DFT results

When Li3ScO3 (space group P63/mcm) is calculated with DFT-r2SCAN, the volumetric mass density is 2.38 g/cc and the cohesion energy is 4.99 eV/atom.

When BaPd3H6 (space group P6/mmm) is calculated with DFT-r2SCAN, the total magnetic moment per atom is 0.00 μ_B/atom.

When LiMnWCl6 (space group P312, #149) is calculated with r2SCAN+U, the volumetric mass density is 3.57 g/cc and the decomposition energy (negative if stable) is -8 meV per atom.

We ran r2SCAN+U+rVV10 on KMnCl3 (space group I4/mcm) and found that its theoretical energy gap is 4.57 eV.

When LiNb2O5(OH) (space group Pmn21, #31) is calculated with r2SCAN+rVV10, the volumetric mass density is 4.57 g/cc, the decomposition energy (negative if stable) is 31 meV per atom and the cohesion energy is 6.04 eV/atom.

We ran r2SCAN+U on Li2VO3 (space group Fddd, #70) and found that its total magnetic moment per atom is 0.00 μ_B/atom.

We ran DFT-r2SCAN on TaVRe (space group I4mm, #107) and found that its volumetric mass density is 15.24 g/cc, its cohesion energy is 7.09 eV/atom and its DOS at the Fermi level is 0.42 per eV per atom.

When Sr2CrF6 (space group I4/mmm) is calculated with r2SCAN+U, the theoretical energy gap is 1.89 eV.

When Hf3W3In2 (space group P4/mmm, #123) is calculated with DFT-r2SCAN, the volume per atom is 19.6 Å³ per atom.

When cadmium hexafluorozirconate (space group R-3, #148) is calculated with r2SCAN+U, the volumetric mass density is 3.80 g/cc and the decomposition energy (negative if stable) is 28 meV per atom.

We ran DFT-r2SCAN on CaHg2Zn2 (space group I4/mmm) and found that its heat of formation is -0.27 eV/atom.

When K3MnO4 (space group Pmn21) is calculated with DFT-PBE, the total magnetic moment per atom is 0.25 μ_B/atom.

We ran DFT-r2SCAN on MnVO3 (space group Cc, #9) and found that its theoretical energy gap is 0.00 eV.

When Pt4AlSi (space group P31m, #157) is calculated with DFT-r2SCAN, the total magnetic moment per atom is 0.00 μ_B/atom.

We ran r2SCAN+rVV10 on B-type lutetium sesquioxide and found that its volume per atom is 12.7 Å³ per atom. Experiment gives Lu2O3 (I213) a volume of 14.02 Å³/atom (diffraction).

We ran DFT-r2SCAN on Ba3Au (space group P3112, #151) and found that its total magnetic moment per atom is 0.00 μ_B/atom.

When NaMn2O4 (space group Pmma) is calculated with r2SCAN+U, the total magnetic moment per atom is 0.00 μ_B/atom.

We ran r2SCAN+rVV10 on Li2CN2 (space group Pnnm) and found that its volumetric mass density is 1.75 g/cc and its cohesion energy is 4.85 eV/atom. When Li2CN2 (tetragonal, I4/mmm) is measured, the density is 1.51 g/cm³.

When molybdenum(III) chloride (space group P-31c, #163) is calculated with r2SCAN+U+rVV10, the maximum local magnetic moment is 2.13 Bohr magnetons, the saturation magnetization is 0.00 T and the magnetic energy difference ΔE = E_other − EFM (lowest-energy other order) is -13 meV per magnetic atom.

We ran DFT-r2SCAN on V4Ni2ZnB4 (space group Immm) and found that its maximum local magnetic moment is 0.25 Bohr magnetons, its saturation magnetization is 0.00 T, its magnitude of the spin polarisation of the Fermi-level density of states is 0.0 % and its magnetic energy difference ΔE = E_other − EFM (lowest-energy other order) is -0.6 meV per magnetic atom.

When CoRh3C (space group Pm-3m, #221) is calculated with DFT-r2SCAN, the maximum local magnetic moment is 2.51 Bohr magnetons, the saturation magnetization is 0.00 T, the magnitude of the spin polarisation of the Fermi-level density of states is 0.0 % and the magnetic energy difference ΔE = E_other − EFM (lowest-energy other order) is -73 meV per magnetic atom.

When AgUF6 (space group R-3, #148) is calculated with r2SCAN+U (remark: the magnetic order is undecided), the maximum local magnetic moment is 0.89 Bohr magnetons, the saturation magnetization is 0.08 T and the magnetic energy difference ΔE = E_other − EFM (lowest-energy other order) is 0.0 meV per magnetic atom.

When TlAuS2 (space group P4/mbm) is calculated with DFT-r2SCAN, the volumetric mass density is 7.67 g/cc, the decomposition energy (negative if stable) is 15 meV per atom and the cohesion energy is 3.08 eV/atom.

We ran r2SCAN+U on LiMnFeF6 (space group P321) and found that its modulus of rigidity (G) is 30 GPa and its Young's modulus is 79 GPa.